With PBEsol, we obtain for the (110) surface of GdPdBi (F-43m) (11.8 Å film) an average distance from each atom to its closest neighbor of 2.810 angstrom, a distance between the top and bottom atomic planes of the slab of 9.731 angstrom and a closest atom–atom distance of 2.699 angstrom.
With PBEsol, we obtain for the (10-11) surface of GeSb2Se2Te2 (R-3m) (3.5 Å film) a work function of 4.79 eV.
Calculations on CoCu₅Al₄ (C2/m, No. 12) with PET-OMat-S (machine-learned potential) yield a lowest Γ-point phonon frequency excluding acoustic modes (imaginary reported as negative) of 82.96 1/cm.
With r²SCAN+SOC, we obtain for Cu substituting for Pd (site 2 of 3) in Ba2Pd4As3Bi (C222) (1 in 12) (remark: doubtful: it includes the strain energy of another functional's geometry) a substitution energy of 0.54 eV.
With r²SCAN+D3(BJ)-ATM, we obtain for the point defect V_{Ga}⁰ (10-fold site) in YGa₃Al₂ (P3̄m1, No. 164) (36-atom cell) (remark: doubtful) an electronic density of states near the Fermi level (within about 0.4 eV) of 0.357 states/eV per atom.
With TM, we obtain for Y₆GaBi₂ (P31m, No. 157) an electronic density of states near the Fermi level (within about 0.4 eV) of 1.346 states/eV per atom.
Calculations on the (1 0 0) facet of La₂PdO₂ (I4/mmm, No. 139) (7.9 Å film) with r2SCAN yield an E_surf of 0.75 J/m².
With PBEsol+SOC, we obtain for TiNb₂V (F4̄3m, No. 216) an electronic density of states near the Fermi level (within about 0.2 eV) of 1.953 states/eV per atom.
Calculations on the point defect Si_{O} in rutile RuO₂ (1 in 16) with optB88-vdW yield an electronic density of states near the Fermi level (within about 0.4 eV) of 0.688 states/eV per atom.
Calculations on the point defect V_{Y}⁰ in a sheet of Y₂GeCl₂ (45-atom cell, from the pure elements) with LDA (remark: doubtful: it includes the strain energy of another functional's geometry) yield an E_f of 4.85 eV.
In the lab, MnS (Fm-3m) shows a volume of 17.82 Å³/atom (diffraction). Calculations on α-MnS with r2SCAN yield a volume of 17.8 Å³ per atom.
With AM05, we obtain for Mg₁₄CuBi (P6̄m2, No. 187) an electronic density of states near the Fermi level (within about 0.4 eV) of 0.425 states/eV per atom.
Calculations on MoN (Cmcm, No. 63) with r²SCAN+D3(BJ)-ATM yield an electronic density of states near the Fermi level (within about 0.4 eV) of 0.374 states/eV per atom.
Calculations on the point defect Zn_{Ni}⁰ (next to 10 Ni and 2 Zn) in Ni₇Zn (Fm3̄m, No. 225) (32-atom cell) with HSE06 (remark: doubtful: the cells may be in different spin or electronic states, so their differences needn't come from the stated change) yield a net spin magnetic moment per cell of 18.48 μB and a largest single-site spin moment (m_max) of 0.978 μB.
With LDA, we obtain for Li₂PtAl (F4̄3m, No. 216) an electronic density of states near the Fermi level (within about 0.2 eV) of 0.342 states/eV per atom and an average Fermi velocity of 8.599 10⁵ m/s.
Calculations on Ca₂Hf₂Ge₂O₉Cl (P1, No. 1) (close pair) with r2SCAN yield a shortest Cl···Cl pair distance d_min of 3.033 angstrom.
With r²SCAN+SOC, we obtain for the (1 1 0) facet of TaCu₂Al (P4mm, No. 99) (9.9 Å film) a work function of 4.39 eV.
With mBEEF, we obtain for the point defect Bi_{Sn} in a sheet of TiNiSnS₃ (1 in 6) an electronic density of states near the Fermi level (within about 0.4 eV) of 0.322 states/eV per atom.
Calculations on the (1 0 0) facet of TiPd₃ (I4/mmm, No. 139) (3.9 Å film) with LDA (remark: doubtful: it includes the strain energy of another functional's geometry) yield an E_surf of 2.41 J/m².
Calculations on the point defect O_{N} (site 6 of 8) in ordered Ta₀.₃₇₅Nb₀.₆₂₅N (P3m1, No. 156) (12.5% O) with r2SCAN yield a lattice parameter a of 2.942 angstrom, a c-axis lattice parameter of 23.28 angstrom, a mean dopant-site bond length (CN = 6) of 2.308 angstrom and a change in cell volume per atom of 0.592 %.
Calculations on the (0 1 0) facet of Sc₄SbBi₃ (P2/c, No. 13) (8.3 Å film) with PET-MAD-S 1.6 (machine-learned potential) yield an E_surf of 0.97 J/m².
Calculations on Be₆Nb₈V (Pm, No. 6) (far pair) with HISS (remark: doubtful: it includes the strain energy of another functional's geometry) yield a binding energy Eb of the defect pair (negative for attraction) of 0.349 eV.
With HSE06, we obtain for the (0 1 0) facet of Cd₂Hg₃S₃Se₂ (Imm2, No. 44) (4.2 Å film) an E_surf of 0.18 J/m².
Calculations on the (101̄0) facet of Zr₆GaBi₂ (P6̄2m, No. 189) (6.6 Å film) with HSE06 yield a calculated energy band gap of 0.00 eV.
With r2SCAN, we obtain for a neutral Sb interstitial in Al6As5Sb (R3) (48-atom cell, from the pure elements) an E_f of 3.93 eV.
With HSE06, we obtain for the point defect V_{K}⁰ (site 2 of 2) in K₂TlSbCl₆ (R3, No. 146) (30-atom cell) (remark: doubtful) a net spin magnetic moment per cell of 0.500 μB and a largest single-site spin moment (m_max) of 0.136 μB.
With r²SCAN+D3(BJ), we obtain for the (11-20) surface of BaSnO3 (R-3) (5.7 Å film) an E_surf of 0.87 J/m².
Calculations on a neutral N interstitial in Rh3Pt (Pm-3m) (32-atom cell) with r²SCAN-L yield an electronic density of states near the Fermi level (within about 0.4 eV) of 1.509 states/eV per atom.
With HSE06, we obtain for PdPt3In4 (Im-3m) a bulk modulus B0 of 152 GPa.
Calculations on a film with its surfaces parallel to the (100) planes of Au₃CuIn (about 8 Å thick (on the ordered crystal's own axes), with Ga for the outermost In) with PBEsol yield an electronic density of states near the Fermi level (within about 0.2 eV) of 0.332 states/eV per atom.
Calculations on Ti₃Pd₂PtGe₂Si (Amm2, No. 38) with HSE06 (remark: doubtful: it includes the strain energy of another functional's geometry) yield a formation enthalpy of -0.88 eV/atom.
Calculations on ordered Hf₀.₅Ti₀.₅O₂ (I4₁md, No. 109) with PBEsol yield a volume of 11.4 Å³ per atom.